Simulation summary

WC run on rhombohedral antimony (No. 166), biaxially strained by +1.5% in the (0001) plane finished: atomic volume = 30.8 A^3/atom [measured: unstrained Sb (R-3m): volume = 30.14 Å³/atom (diffraction)]